First-principles data

ZrMoO₄ in I4₁/amd | r²SCAN + spin-orbit coupling | μ₀M_spin 0.37 T
CrFe4Pt in F-43m | r²SCAN + spin-orbit coupling | μ₀M_spin 1.09 T
MoFe₁₄Si in Cmmm | r²SCAN + spin-orbit coupling | μ₀M_spin 2.11 T
MnNiGe in P4/nmm | r²SCAN + spin-orbit coupling | μ₀M_spin 0.92 T
CuZnCr₄Se₈ in F4̄3m | r²SCAN + spin-orbit coupling | μ₀M_spin 0.46 T
Ti5Mn4Al in P4/mmm | r²SCAN + spin-orbit coupling | μ₀M_spin 0.19 T
ScFe₄Sn in F4̄3m | r²SCAN + spin-orbit coupling | μ₀M_spin 1.29 T
Eu₂(CN₂)F₂ in P3̄m1 | r²SCAN + spin-orbit coupling | μ₀M_spin 1.41 T
Pd2MnSn in Fm-3m | r²SCAN + spin-orbit coupling | μ₀M_spin 0.77 T [experiment: saturation moment per atom 1.06 μB (L21, spontaneous magnetisation at 4.2 or 5 K)]
HfCrCo4 in F-43m | r²SCAN + spin-orbit coupling | μ₀M_spin 1.45 T
Cr₂Fe₅SiB₂ in P4/mbm | r²SCAN + spin-orbit coupling | μ₀M_spin 0.23 T
MnCu₂Zn in Fm3̄m | r²SCAN + spin-orbit coupling | μ₀M_spin 0.90 T
NbNi4Rh in F-43m | r²SCAN + spin-orbit coupling | μ₀M_spin 0.31 T
FeNi₅Zn₄ in P4/mmm | r²SCAN + spin-orbit coupling | μ₀M_spin 0.40 T
Zn₃MnO₄ in Pmn2₁ | r²SCAN + spin-orbit coupling | μ₀M_spin 0.60 T
CuFeCr4Se8 in F-43m | r²SCAN + spin-orbit coupling | μ₀M_spin 0.29 T
Fr₂RbGdCl₆ in Fm3̄m | r²SCAN + spin-orbit coupling | μ₀M_spin 0.22 T
CuMnTiS₄ in Imma | r²SCAN + spin-orbit coupling | μ₀M_spin 0.37 T
K₆VBr₈ in Fm3̄m | r²SCAN + spin-orbit coupling | μ₀M_spin 0.07 T
Y12Fe6Sn in Im-3 | r²SCAN + spin-orbit coupling | μ₀M_spin 0.22 T
MnCoP in Pnma | r²SCAN + spin-orbit coupling | μ₀M_spin 1.08 T [experiment: saturation moment per atom 1.01 μB (powder, magnetization)]
CuZnRuO₄ in Imma | r²SCAN + spin-orbit coupling | μ₀M_spin 0.30 T
NaBaMoF₆ in P312 | r²SCAN + spin-orbit coupling | μ₀M_spin 0.22 T
FeNiRuAl in F4̄3m | r²SCAN + spin-orbit coupling | μ₀M_spin 1.06 T